Task: estimate the PBEsol+D3(BJ) result for a silver-for-magnesium substitution (Ag_Mg) in chalcopyrite magnesium germanium phosphide (1/10 substitution).
Answer: calculated maximum gap around the Fermi energy 1.101 eV and calculated HOMO-LUMO energy gap ΔEHL 0.000 eV
Measurements on undoped MgGeP2 (sphalerite, F-43m) find a band gap of 2.0 eV.

Q: What does HSE06+D3(BJ) give for Bi substituting for Sn in HfSnS2Se2 [P-3m1] (1 in 4) (remark: doubtful: the moment doesn't fit the electron count, so bands are partly filled on this k-mesh)?
A: The calculated maximum gap around the Fermi energy is 0.273 eV, the calculated HOMO-LUMO energy gap ΔEHL is 0.000 eV, the total magnetization of the cell is 0.500 μB and the maximum local spin moment is 0.077 μB.

Q: What does HSE06 give for a neutral nitrogen interstitial (N_i) in GaAl2N3 [P4/nmm, #129] (simulation box of 48 atoms) (remark: doubtful)?
A: The calculated maximum gap around the Fermi energy is 1.739 eV, the total magnetization of the cell is 0.000 μB and the maximum local spin moment is 0.000 μB.
When GaAl2N3 (alloy, P63mc) is measured, the band gap is 4.87 eV (film, optical transmittance and reflectance).

Q: What does DD-RSH-CAM give for NaScIn2Cl6 [R3]?
A: The calculated maximum gap around the Fermi energy is 5.383 eV and the calculated HOMO-LUMO energy gap ΔEHL is 5.383 eV.

Q: What does r2SCAN give for As substituting for O (next to 6 Sr) in BaSr3O4 [Pm-3m] (1 in 16)?
A: The calculated maximum gap around the Fermi energy is 2.471 eV and the calculated HOMO-LUMO energy gap ΔEHL is 0.000 eV.

Task: estimate the PBEsol result for YTlSeTe [R3m, #160].
Answer: calculated maximum gap around the Fermi energy 0.566 eV and calculated HOMO-LUMO energy gap ΔEHL 0.566 eV

Task: estimate the HSE06 result for an antimony-for-indium substitution (Sb_In) in wolframite-type indium vanadate [P2/c, #13] (1/4 substitution).
Answer: calculated maximum gap around the Fermi energy 1.577 eV and calculated HOMO-LUMO energy gap ΔEHL 1.577 eV

Task: estimate the TPSS result for palmierite-type Ba3Nb2O8 [R-3m, #166].
Answer: calculated maximum gap around the Fermi energy 4.854 eV and calculated HOMO-LUMO energy gap ΔEHL 4.854 eV

Task: estimate the SOGGA11-X result for a tellurium-for-selenium substitution (Te_Se) (site 1 of 2) in CuSe2Br [P2_1/c, #14] (1/16 substitution).
Answer: calculated maximum gap around the Fermi energy 3.312 eV and calculated HOMO-LUMO energy gap ΔEHL 3.312 eV

Q: What does HSE06 give for a phosphorus-for-sulfur substitution (P_S) (site 1 of 2) in Cd5S3Se2 [Cm, #8] (1/9 substitution)?
A: The calculated maximum gap around the Fermi energy is 1.268 eV and the calculated HOMO-LUMO energy gap ΔEHL is 0.000 eV.

Q: What does HSE06 give for a neutral Cs vacancy (next to 2 As, 4 Ca, 4 Cs and 4 P) in Cs2Ca2PAs [P4mm] (48-atom cell)?
A: The calculated maximum gap around the Fermi energy is 2.151 eV, the total magnetization of the cell is 1 μB and the maximum local spin moment is 0.123 μB.

Task: estimate the PBEsol result for a neutral oxygen interstitial (O_i) in CdZnSnSe4 [I-4, #82] (simulation box of 35 atoms).
Answer: calculated maximum gap around the Fermi energy 0.815 eV and calculated HOMO-LUMO energy gap ΔEHL 0.815 eV

Task: estimate the HSE06 result for KB2TaO6 [Pmn21].
Answer: calculated maximum gap around the Fermi energy 5.272 eV and calculated HOMO-LUMO energy gap ΔEHL 5.272 eV

Q: What does r2SCAN+rVV10 give for K2NaAg3C6N6 [P-31m, #162]?
A: The calculated maximum gap around the Fermi energy is 2.639 eV and the calculated HOMO-LUMO energy gap ΔEHL is 2.639 eV.

Q: What does HSE06 give for a sulfur-for-fluorine substitution (S_F) in Rb2OsF2Br4 [C2/m, #12] (1/8 substitution)?
A: The calculated maximum gap around the Fermi energy is 1.339 eV, the calculated HOMO-LUMO energy gap ΔEHL is 1.339 eV, the total magnetization of the cell is 7 μB and the maximum local spin moment is 1.179 μB.

Q: What does HSE06 give for a ruthenium-for-molybdenum substitution (Ru_Mo) in scheelite-type calcium molybdate (1/4 substitution) (remark: doubtful)?
A: The calculated maximum gap around the Fermi energy is 2.392 eV.
Experimentally, undoped CaMoO4 (tetragonal scheelite, I41/a) has a band gap of 3.79 eV (powder, UV-vis diffuse reflectance).

Q: What does HSE06 give for Te substituting for As (site 1 of 3) in In5Al3P5As3 [P3m1] (1 in 9)?
A: The calculated maximum gap around the Fermi energy is 1.014 eV and the calculated HOMO-LUMO energy gap ΔEHL is 0.000 eV.

Task: estimate the optPBE-vdW result for a neutral cesium-site vacancy (V_Cs) in CsLaIn2Br6 [R3, #146] (simulation box of 40 atoms).
Answer: calculated maximum gap around the Fermi energy 1.698 eV and calculated HOMO-LUMO energy gap ΔEHL 0.000 eV

Q: What does DD-r2SCANH give for neutral selenium on the tellurium site (Se_Te) in K2Li2SeTe [P4mm, #99] (simulation box of 48 atoms)?
A: The calculated maximum gap around the Fermi energy is 4.250 eV and the calculated HOMO-LUMO energy gap ΔEHL is 4.250 eV.

Q: What does HSE06 give for NaSc7C6 [P1, #1] (pair in the close arrangement)?
A: The calculated maximum gap around the Fermi energy is 0.775 eV and the calculated HOMO-LUMO energy gap ΔEHL is 0.000 eV.

Q: What does HSE06 give for potassium pentavanadate [P31m, #157]?
A: The calculated maximum gap around the Fermi energy is 3.529 eV and the calculated HOMO-LUMO energy gap ΔEHL is 3.529 eV.

Q: What does HSE06 give for a neutral scandium-site vacancy (V_Sc) in CaSc2SiN4 [Cmcm, #63] (simulation box of 48 atoms)?
A: The calculated maximum gap around the Fermi energy is 0.905 eV, the calculated HOMO-LUMO energy gap ΔEHL is 0.000 eV, the total magnetization of the cell is 3 μB and the maximum local spin moment is 0.560 μB.

Q: What does HISS+SOC give for a neutral selenium-site vacancy (V_Se) (7-fold site) in Cs2SrPb2Se4 [C2/m, #12] (simulation box of 27 atoms) (remark: doubtful)?
A: The calculated maximum gap around the Fermi energy is 0.881 eV.

Q: What does r2SCAN+rVV10 give for a neutral gallium-site vacancy (V_Ga) in InGaAl2N4 [I-42m, #121] (simulation box of 32 atoms)?
A: The calculated maximum gap around the Fermi energy is 0.649 eV and the calculated HOMO-LUMO energy gap ΔEHL is 0.292 eV.

Task: estimate the HSE06 result for BaO6Br2 [C2/c, #15].
Answer: calculated maximum gap around the Fermi energy 5.997 eV and calculated HOMO-LUMO energy gap ΔEHL 5.997 eV

Q: What does HSE06 give for SrSnS2 [Pmn2_1, #31]?
A: The calculated maximum gap around the Fermi energy is 1.153 eV and the calculated HOMO-LUMO energy gap ΔEHL is 1.153 eV.

Q: What does HSE06 give for a tellurium-for-polonium substitution (Te_Po) in Cs2PoCl2Br4 [I4/mmm, #139] (1/4 substitution)?
A: The calculated maximum gap around the Fermi energy is 3.131 eV and the calculated HOMO-LUMO energy gap ΔEHL is 3.131 eV.

Task: estimate the DD-r2SCANH result for Br substituting for I in Fr2YInI6 [Fm-3m] (1 in 24).
Answer: calculated maximum gap around the Fermi energy 4.125 eV and calculated HOMO-LUMO energy gap ΔEHL 4.125 eV

Q: What does HISS give for BaTiP2S8 [P-3, #147]?
A: The calculated maximum gap around the Fermi energy is 1.920 eV and the calculated HOMO-LUMO energy gap ΔEHL is 1.920 eV.

Q: What does r2SCAN give for Hf substituting for Al (site 2 of 2) in CaAl2O4 [P21/m] (1 in 8)?
A: The calculated maximum gap around the Fermi energy is 4.633 eV and the calculated HOMO-LUMO energy gap ΔEHL is 0.568 eV.

Q: What does HSE06 give for a neutral nitrogen-site vacancy (V_N) (site 3 of 6) in InGa2Al5N8 [Pmm2, #25] (simulation box of 32 atoms)?
A: The calculated maximum gap around the Fermi energy is 2.345 eV and the calculated HOMO-LUMO energy gap ΔEHL is 0.000 eV.

Task: estimate the HSE06 result for B4PAsSb2 [R3m, #160].
Answer: calculated maximum gap around the Fermi energy 1.149 eV and calculated HOMO-LUMO energy gap ΔEHL 1.149 eV